1. In4Al2Ga2S3Se5 [Pm]: DFT (LDA) calculated band gap 0.8 eV
2. Ge5S2Te3 [Cm, #8], (010) surface, 6.0 Å film: DFT (PBEsol) calculated band gap 0.5 eV
3. PtPdTe4 [P21/c]: HSE03 calculated band gap 0.0 eV
4. diamond cubic Si [Fd-3m]: GFN1-xTB (tight binding) calculated band gap 0.6 eV [experimental value: band gap = 1.12 eV (diamond structure)]
5. Ga3AlSbPAs2 [Pm]: GW (G₀W₀@PBE) calculated band gap 1.1 eV
6. InGaAsSb [P3m1, #156], (11-20) surface, 8.7 Å film: DFT (PBE) calculated band gap 0.9 eV
7. HfMo2TiO8 [P2/m, #10]: DFT (PBE) calculated band gap 0.0 eV
8. perovskite BaZrS3 [Pnma, #62], (100) surface, 10.6 Å film: DFT (PBEsol) calculated band gap 0.9 eV [experimental value: bulk BaZrS3 (Pnma): band gap = 1.88 eV (powder, diffuse reflectance)]
9. TaTiPN [I-4m2, #119]: r2SCAN+rVV10 calculated band gap 0.0 eV
10. ThTe3 [P21/m, #11]: r2SCAN+rVV10 calculated band gap 0.7 eV
11. rock salt LiF, (110) surface, 21.3 Å film: HSE06@PBE calculated band gap 8.1 eV [experimental value: bulk LiF (Fm-3m): band gap = 13.7 eV (single crystal, direct)]
12. Zn2GeSnN4 [Pc]: hybrid DFT (HSE06) calculated band gap 1.9 eV
13. MoWSe4, isolated sheet: DFT (LDA) calculated band gap 1.5 eV
14. zinc blende GaP [F-43m, #216], (110) surface, 5.8 Å film: HSE06@PBE calculated band gap 1.0 eV [experimental value: bulk GaP (zinc blende, F-43m): band gap = 2.34 eV (10 K)]
15. rutile TiO2, (100) surface, 11.5 Å film: hybrid DFT (HSE06) calculated band gap 3.6 eV [experimental value: bulk TiO2 (rutile, P42/mnm): band gap = 2.9 eV (indirect)]
16. CdO [F-43m, #216]: PBE0 calculated band gap 1.7 eV [experimental value: CdO (phase not stated): band gap = 0.84 eV (indirect)]